First-principles data

1. PtTiO4 (space group I41md): HSE06 ε∞ 6.92, n 2.63, double refraction 0.244, normal-incidence reflectance below the band gap 0.202, electronic polarizability 10.2 Å³ per formula unit
2. CoNa2O10Si4 (space group #2): HSE06 ε∞ 2.44, n 1.56, double refraction 0.033, normal-incidence reflectance below the band gap 0.048, electronic polarizability 16.8 Å³ per formula unit
3. zircon-type O4PTm: r2SCAN ε∞ 3.11, ionic dielectric constant 5.37, n 1.76, double refraction 0.093, normal-incidence reflectance below the band gap 0.077, electronic polarizability 6.79 Å³ per formula unit [expt.: refractive index = 1.678 (at 589 nm, in the basal plane)]
4. kieserite-type CoSeO4·H2O: r²SCAN+U and HSE06 ε∞ 2.92, ionic dielectric constant 3.54, n 1.71, double refraction 0.098, normal-incidence reflectance below the band gap 0.068, electronic polarizability 8.96 Å³ per formula unit
5. cubic perovskite CoF3Rb: r²SCAN+U and HSE06 ε∞ 2.37, ionic dielectric constant 3.82, n 1.54, double refraction 0.000, normal-incidence reflectance below the band gap 0.045, electronic polarizability 5.24 Å³ per formula unit [expt.: electronic permittivity = 2.18 (infrared reflectivity fit), refractive index = 1.511 (at 589 nm)]
6. RbS2Tm (space group #166): HSE06 ε∞ 4.35, n 2.09, double refraction 0.176, normal-incidence reflectance below the band gap 0.124, electronic polarizability 13.1 Å³ per formula unit
7. alpha-Ca3N2: HSE06 ε∞ 5.00, n 2.24, double refraction 0.000, normal-incidence reflectance below the band gap 0.146, electronic polarizability 12.6 Å³ per formula unit
8. MnSe4V2 (space group #12): r²SCAN and PBEsol+U ε∞ 20.2, ionic dielectric constant 3.65, n 4.50, double refraction 1.578, normal-incidence reflectance below the band gap 0.405, electronic polarizability 29.1 Å³ per formula unit
9. C12H12F4O8Zn (space group #2): r²SCAN and r²SCAN+rVV10 ε∞ 2.49, ionic dielectric constant 1.06, n 1.58, double refraction 0.210, normal-incidence reflectance below the band gap 0.050, electronic polarizability 28.0 Å³ per formula unit
10. InO3Ta (space group #12): r2SCAN ε∞ 5.39, ionic dielectric constant 35.2, n 2.32, double refraction 0.212, normal-incidence reflectance below the band gap 0.158, electronic polarizability 12.1 Å³ per formula unit
11. sillenite Bi25FeO40 (space group #195): r²SCAN+U and HSE06 (remark: has imaginary modes) ε∞ 5.52, n 2.35, double refraction 0.000, normal-incidence reflectance below the band gap 0.162, electronic polarizability 155 Å³ per formula unit, highest polar longitudinal optical phonon frequency 633 cm⁻¹
12. MgNi2O3 (space group #71): r²SCAN+U and HSE06 ε∞ 4.29, ionic dielectric constant 6.45, n 2.07, double refraction 0.058, normal-incidence reflectance below the band gap 0.122, electronic polarizability 6.88 Å³ per formula unit